SCAN run on PbCO3 (Pnma) finished: average electron effective mass = 0.84 m₀
GGA-PBEsol run on chromium monocarbide (CrC) (P6̄m2), fixed MoC cell finished: average nearest-neighbor distance ⟨d_NN⟩ = 2.180 angstrom, mean bond length between the Cr site and its 6 nearest neighbours = 2.180 angstrom
MACE-MPA-0 (machine-learned potential) run on In5GaNAs5 (Cm) finished: θ_D from the mean sound velocity = 229.2 K
LDA run on AgBPb (P6₃/mmc) (remark: without LO-TO splitting) finished: highest Γ-point phonon frequency = 517 cm-1
r²SCAN run on Li₂Sr₆SbAsO₁₂ (R3̄), (112̄0) biaxial strain, ε = -0.8% finished: E_strain = 1.114 meV per atom, mean biaxial stress (tension positive) = -1.675 GPa
GGA-PBE run on Pb4SSe3 (Imma) (remark: doubtful: it includes the strain energy of another functional's geometry) finished: formation energy from the elements = -0.58 eV/atom
PBEsol+D3(BJ) run on RbCdBr3 (P63mc) finished: calculated minimum direct band gap = 2.657 eV
CHGNet 0.3.0 (machine-learned potential) run on Li2TiWO6 (Pmm2) finished: volume per atom = 12.1 Å^3/atom
PET-OMat-S (machine-learned potential) run on ordered Mg₀.₂₅Cd₀.₇₅Te (Cm), +2.4% (010) biaxial strain, out-of-plane dimension fixed finished: E_strain = 9.428 meV per atom, mean biaxial stress (tension positive) = 1.686 GPa
PET-OMat-S+D3(BJ) (machine-learned potential) run on gamma-GaSe (R3m) finished: volume per atom = 24.5 Å^3/atom; vs measured: GaSe (P63/mmc): volume = 24.24 Å³/atom (diffraction)
Stillinger-Weber (force field) run on WSeTe, sheet, uniaxial ε = +1.5% along the shortest lattice translation (remark: without LO-TO splitting) finished: highest Γ-point phonon frequency = 343 cm-1
r²SCAN run on ZrRuN₂ (R3̄m), pressure: 10 GPa finished: calculated energy gap = 0.67 eV
GGA-PBE run on TiPt2CoSi4 (Pm) finished: volume per atom = 14.6 Å^3/atom
GGA-PBE run on Pb₅SnS₄Se₂ (C2/m) finished: cell parameter a = 22.23 angstrom, length of lattice vector b = 4.282 angstrom, c = 7.414 angstrom, crystallographic density D_x = 7.192 g cm⁻³, average nearest-neighbor distance ⟨d_NN⟩ = 3.000 angstrom, β angle of the conventional unit cell = 109.5 degrees
GGA-PBEsol run on TiSi₂O₆ (C2), +0.8% axial strain in the [010] direction finished: cell parameter a = 9.396 angstrom, length of lattice vector b = 5.005 angstrom, c = 5.695 angstrom, crystallographic density D_x = 2.481 g cm⁻³, average nearest-neighbor distance ⟨d_NN⟩ = 1.647 angstrom, min. Ti–1NN distance = 1.802 angstrom
rSCAN run on NiAl5 (C2/m), +4.5% biaxial strain in the (001) plane, other dimensions held finished: density of states within about 0.2 eV of the Fermi energy = 0.390 states/eV per atom
GGA-PBE run on Lu3Co6Si2 (Im-3m) finished: cell parameter a = 8.616 angstrom
PET-MAD-S 1.6 (machine-learned potential) run on ordered In₀.₆Al₀.₂Ga₀.₂As (Cm), +1% axial strain in the [010] direction finished: E_strain = 0.652 meV per atom, tension-positive uniaxial stress = 0.800 GPa
GGA-PBE run on Hf₂TiSiO₈ (Cmm2) finished: calculated minimum direct band gap = 2.154 eV
GGA-PBEsol run on TiMoCu₂ (P4mm) finished: lowest zone-center optical phonon frequency (negative if imaginary) = 132.1 cm-1
LAK run on TaWMo₂P₄ (Pmm2) finished: density of states within about 0.2 eV of the Fermi energy = 0.345 states/eV per atom
GGA-PBE run on KAuS₅ (Ibam) finished: cell parameter a = 8.974 angstrom, length of lattice vector b = 11.03 angstrom, c = 15.72 angstrom, crystallographic density D_x = 3.384 g cm⁻³, average nearest-neighbor distance ⟨d_NN⟩ = 2.304 angstrom; vs measured: a = 8.293, b = 10.746, c = 15.449 Å (diffraction, on the paper's own axes)
GGA-PBEsol run on scandium thiophosphate (ScPS₄) (I4̄) finished: calculated minimum direct band gap = 1.515 eV
GGA-PBEsol run on MoNbN₂ (P6̄m2), under +1.12% shear between [0001] and [112̄0] finished: density of states within about 0.2 eV of the Fermi energy = 0.440 states/eV per atom, ⟨v_F⟩ = 4.038 10⁵ m/s, E_strain = 0.415 meV per atom, τ = 1.274 GPa